Formula & Space group & Case & experiment & Functional & Remark & Result \\
\hline
rhombohedral Li2TaNbO6 (11-20) & R-3 & 10.3-Å-thick slab & - & HSE06@PBE & - & electron affinity 3.1 eV \\
rhombohedral ordered ZnSe0.5Te0.5 & R3m & neutral point defect Zn_Se, 28-atom supercell & - & DFT (LDA) & - & net spin moment of the cell 0.000 μB; largest spin moment on one atom 0.000 μB \\
rhombohedral HfZrCN (11-20) & R3m & 6.5-Å-thick slab & - & DFT-PBE & - & work function 3.3 eV \\
zinc-blende indium monoarsenide & - & neutral point defect As_i, 32-atom supercell & - & vdW-DF-C09 & doubtful: the moment doesn't fit the electron count, so bands are partly filled on this k-mesh & net spin moment of the cell 0.852 μB; largest spin moment on one atom 0.226 μB \\
tetragonal LiFeP (100) & P4/nmm & 9.1-Å-thick slab & - & r2SCAN+rVV10 & doubtful & calculated band gap 0.0 eV \\
orthorhombic nickel monosilicide & Pnma & - & - & DFT-PBE & - & density of states within about 0.2 eV of the Fermi level 0.256 states/eV per atom \\
orthorhombic Ag2PdSn (100) & Pmmn & 9.2-Å-thick slab & - & DFT (LDA) & - & mean distance to the nearest neighbour 2.740 Å; distance between the film's outermost nuclei 7.229 Å; shortest distance between two atoms 2.633 Å \\
monoclinic Rb4PdPtC4 & C2/m & - & - & PET-MAD-S 1.6+D3(BJ) (machine-learned potential) & - & elastic Debye temperature 218.9 K \\
rhombohedral zinc metasilicate & R32 & point defect Al_Si, substituted fraction x = 1/8 & - & DFT-PBEsol & doubtful & net spin moment of the cell 0.195 μB; largest spin moment on one atom 0.015 μB \\
monoclinic AlNi5 & C2/m & - & - & DFT-PBE & - & volume 11 Å³/atom \\
monoclinic Pd6BiSb3Se4 & Cm & - & - & DFT-PBE & - & volume 22 Å³/atom \\
β-manganese(II) pyrovanadate & C2/m & - & volume = 12.85 Å³/atom (diffraction) & PET-OMat-S (machine-learned potential) & not the ground state & volume 13 Å³/atom \\
alpha-germanium(II) selenide & Pnma & ultrathin sheet, layer number N = 1 & GeSe (orthorhombic (GeS-type, Pnma)): ionisation energy = 5.47 eV (photoemission) & rev-vdW-DF2 & - & ionization potential 4.7 eV \\
monoclinic Ti3CuAl2 (001) & P2/m & 20.4-Å-thick slab & - & DFT-PBE & - & mean distance to the nearest neighbour 2.688 Å; distance between the film's outermost nuclei 18.23 Å; shortest distance between two atoms 2.618 Å \\
cubic aluminium nitride (110) & F-43m & 10.8-Å-thick slab & - & CHGNet 0.3.0 (machine-learned potential) & - & surface energy 1.6 J/m2 \\
rhombohedral ScCu3Se3 & R-3 & neutral point defect V_Sc, 28-atom supercell, referenced to the pure elements & - & PET-MAD-S 1.6+D3(BJ) (machine-learned potential) & - & formation energy 4.4 eV \\
spinel Co2AlO4 & - & - & - & DFT-PBEsol & - & largest spin moment on one atom 2.793 μB \\
trigonal lanthanum yttriate & P3m1 & - & - & DFT-PBEsol & - & lattice constant a 3.779 Å; lattice constant c 5.911 Å \\
trigonal Hg3SeTe2 (11-20) & P3m1 & 6.8-Å-thick slab & - & DFT-HSE06 & - & ionization potential 5.5 eV \\
rhombohedral cadmium dichloride & R-3m & ultrathin sheet, layer number N = 1 & - & PET-MAD-S 1.6 (machine-learned potential) & doubtful: it includes the strain energy of another functional's geometry & formation energy -1.4 eV/atom \\
perovskite sodium metaantimonate & Pnma & - & NaSbO3 (ilmenite, R-3): band gap = 3.6 eV & DFT-PBEsol & - & calculated smallest direct gap 1.430 eV \\
L21 Co2CrSi & - & point defect Ga_Si, substituted fraction x = 1/8 & - & DFT-r2SCAN & - & density of states within about 0.4 eV of the Fermi level 0.456 states/eV per atom; net spin moment of the cell 31 μB; largest spin moment on one atom 2.044 μB \\
orthorhombic ordered Sn0.5Si0.5O2 (010) & Cmmm & 12.9-Å-thick slab & - & PBE0@PBE & - & electron affinity 5.0 eV \\
hexagonal TiGe (0001) & P63/mmc & 12.7-Å-thick slab & - & DFT-PBE & - & mean distance to the nearest neighbour 2.527 Å; distance between the film's outermost nuclei 10.33 Å; shortest distance between two atoms 2.477 Å \\